According to rev-vdW-DF2, Mn2CoNiGe2 (space group P-6m2) (-1% biaxial strain in the (0001) plane) has a calculated band gap of 0.00 eV. At the LDA level, BaHfO6SrZr (space group P2/m, monoclinic) (remark: doubtful: the result may have an error that comes from the set-up or the analysis) shows a CBM effective mass of 0.49 m_0. At the PET-OMat-S (machine-learned potential) level, TiNbCo6 (space group P4/mmm) (remark: without LO-TO splitting) shows a maximum zone-center phonon frequency (no LO-TO splitting) of 270 1/cm. According to BLYP, In3Al2PSb4 (space group R3m) (remark: doubtful: it includes the strain energy of another functional's geometry) has a formation energy of -0.22 eV/atom. According to GGA-PBEsol, Ga2InO6Sc (space group R3, rhombohedral) ((0001) biaxial strain, ε = +1.6%) has a lattice parameter along the a axis of 5.304 angstrom, a unit-cell edge length c of 13.59 angstrom, a calculated density of 5.946 g/cc, a nearest-neighbor distance averaged over all atoms of 1.985 angstrom, a shortest Sc nearest-neighbour distance of 2.085 angstrom and a d_max from Sc to its first coordination shell of 2.181 angstrom. At the r²SCAN level, In2N4ScY (space group Cm, monoclinic) shows a m_h* (harmonic average over directions) of 0.572 m_0. At the r²SCAN level, cubic strontium zirconate shows a calculated band gap of 3.94 eV. At the GGA-PBEsol level, In2N3Y (space group Immm, orthorhombic) (fixed YSc2N3 cell) shows a calculated band gap of 0.84 eV. At the GGA-PBE level, HfVN2 (space group Pmmn) shows a minimum optical phonon frequency ω_min at the Γ point (imaginary modes negative) of 134.9 1/cm. According to GGA-PBE, ordered Ge0.25Si0.75 (space group R3m, rhombohedral) (+3% biaxial (0001) strain at constant perpendicular cell length) has a nearest-neighbor distance averaged over all atoms of 2.419 angstrom, a shortest Ge nearest-neighbour distance of 2.456 angstrom and a d_max from Ge to its first coordination shell of 2.467 angstrom. At the GGA-PBEsol level, Fe2PdPt (space group P4/mmm, tetragonal) (-3% biaxial (100) strain at constant perpendicular cell length) shows a nearest-neighbor distance averaged over all atoms of 2.568 angstrom, a shortest Pt nearest-neighbour distance of 2.568 angstrom and a d_max from Pt to its first coordination shell of 2.642 angstrom. At the r2SCAN+D3(BJ) level, F6HgPb (space group P4/mmm, tetragonal) shows a calculated density of 5.196 g/cc, a nearest-neighbor distance averaged over all atoms of 2.117 angstrom, a lattice parameter along the a axis of 4.318 angstrom, a unit-cell edge length c of 8.943 angstrom and an average nearest-neighbor distance at the 2-coordinate Pb site of 2.046 angstrom. At the PET-OMat-S (machine-learned potential) level, BiLi2S4Sb (space group Pmma, orthorhombic) (at p = 1.5 GPa) shows a volume of 20.6 Å³/atom. At the PET-MAD-S 1.6+D3(BJ) (machine-learned potential) level, AgAuBr2 (space group P3m1, trigonal) (at p = 2 GPa) shows a volume of 25.0 Å³/atom. According to LDA, Ni5Al3 (space group Cmmm) (remark: doubtful: the k-mesh, or the interpolation on it, may be too coarse) has a density of states within about 0.2 eV of the Fermi energy of 0.455 states/eV per atom. At the GGA-PBE level, FeHf9Ru4 (space group P63/mmc, hexagonal) shows a lattice parameter along the a axis of 8.358 angstrom and a unit-cell edge length c of 8.677 angstrom. At the GGA-PBEsol level, yttrium orthoaluminate (YAlO3) (space group R32, rhombohedral) shows a volume of 11.3 Å³/atom. Experimentally, YAlO3 (P63/mmc) has a volume of 12.34 Å³/atom (diffraction). According to vdW-DF-C09, a two-dimensional structure of SSeZr has a calculated band gap of 0.88 eV. According to PBE+D4, Al3As2BSb2 (space group Amm2, orthorhombic) has a bulk modulus B of 70 GPa. According to MACE-MPA-0 (machine-learned potential), C6Y (space group P63/mmc, hexagonal) has a bulk modulus B of 189 GPa. According to rev-vdW-DF2, cobalt chloride (CoCl2) (space group P-3m1, trigonal) has a magnetization M of 1.00 μ_B/atom. According to LDA, FeRu2Ta (space group Fm-3m, cubic) has a calculated band gap of 0.00 eV. According to PBE+D3(BJ), Ge2N4Si (space group Imma, orthorhombic) has a calculated minimum direct band gap of 2.260 eV. According to TPSS, LiNaS6Ta2 (space group Cmmm, orthorhombic) has a volume of 20.4 Å³/atom. According to GGA-PBEsol, a two-dimensional structure of PSeTa4 (remark: doubtful) has a WF of 3.86 eV. At the WC level, VTaC2 (space group P4/mmm) shows a density of states within about 0.2 eV of the Fermi energy of 0.491 states/eV per atom and a ⟨v_F⟩ of 5.295 10⁵ m/s. According to HSE, a two-dimensional structure of MoSSe has a calculated band gap of 2.24 eV. At the SevenNet-l3i5 (machine-learned potential) level, HfTi3Si4 (space group Pmmm) (+3% biaxial strain in the (010) plane) shows a strain energy of 8.088 meV atom⁻¹ and an avg. in-plane stress (+ = tension) of 2.085 GPa. At the GGA-PBE level, CSi3 (space group R3m, rhombohedral) (fixed Ge3C cell) shows a N(E_F) of 0.103 states/eV per atom. At the CHGNet 0.3.0 (machine-learned potential) level, cubic silver tantalate shows a minimum optical phonon frequency ω_min at the Γ point (imaginary modes negative) of -101.4 1/cm. According to PBE+U, AgCu3F12V2 (space group Cmmm, orthorhombic) has a largest local magnetic moment (spin contribution) of 1.890 μ_B. At the optB88-vdW level, AgNb (space group Cmmm, orthorhombic) shows a transverse sound velocity v_t of the polycrystalline aggregate of 2.055 km/s and a θ_D^el of 263.2 K.